{"compound": "pseudo-hollandite Cr5TlSe8", "method": "r2SCANh", "calculated VBM–CBM gap [eV]": 1.01}
{"compound": "CABB double perovskite", "measured": "Young's modulus 22.6 GPa, C11 40.2 GPa (single crystal, 293 K, Brillouin light scattering), C12 17.63 GPa (single crystal, inelastic X-ray scattering)", "method": "r2SCANh", "isotropic shear modulus [GPa]": 9.62, "isotropic Young's modulus [GPa]": 25.6, "ν (polycrystalline)": 0.328, "elastic stiffness coefficient c11 [GPa]": 41.6, "elastic stiffness coefficient c12 [GPa]": 16.3, "elastic stiffness coefficient c13 [GPa]": 16.3}
{"compound": "monoclinic MnCuO2", "method": "PBE+U", "elastic stiffness coefficient c33 [GPa]": 338, "elastic stiffness coefficient c44 [GPa]": 28.7, "elastic stiffness coefficient c66 [GPa]": 39.0}
{"compound": "L12 PtFe3", "measured": "a = 3.727 Å", "method": "optB86b-vdW", "unit-cell edge length a [Å]": 3.707}
{"compound": "GdNO5H2", "space_group": "P21", "measured": "volume 10.11 Å³/atom (296 K, diffraction)", "method": "DFT (r2SCAN)", "mean atomic volume [Å³/atom]": 10.1}
{"compound": "AuLa", "space_group": "Pnma", "method": "rVV10", "mean atomic volume [Å³/atom]": 28.5}
{"compound": "FeCr2O4", "space_group": "Fd-3m", "measured": "saturation moment per atom 0.12 μB (spinel)", "method": "revPBE+D3", "remark": "D3 may have made this false", "net spin moment [μ_B/atom]": 0.14}
{"compound": "Sb5O7I", "space_group": "P21/c", "system": "on the r2SCAN+rVV10 structure", "measured": "optical gap 3.3 eV (2MC, single crystal, 298 K, optical absorption edge)", "method": "G₀W₀@PBE", "calculated smallest valence-to-conduction band separation at the same k-point [eV]": 4.04}
{"compound": "diaspore (AlO(OH))", "space_group": "Pnma", "measured": "formation enthalpy -2000 kJ/mol for Al2O3(H2O) (diaspore, 298 K)", "method": "HSE06+D3", "ΔEf [eV/atom]": -2.45}
{"compound": "α-indium(I) chloride", "space_group": "P213", "method": "r2SCANh", "calculated smallest valence-to-conduction band separation at the same k-point [eV]": 2.95}
{"compound": "Fe2Mo3O8", "space_group": "P63mc", "method": "DFT (PBEsol)", "remark": "in its own antiferromagnetic order", "net spin moment [μ_B/atom]": 0.00}
{"compound": "SnNiCu2", "space_group": "Fm-3m", "measured": "a = 5.984 Å (D0_3)", "method": "rVV10", "unit-cell edge length a [Å]": 6.113}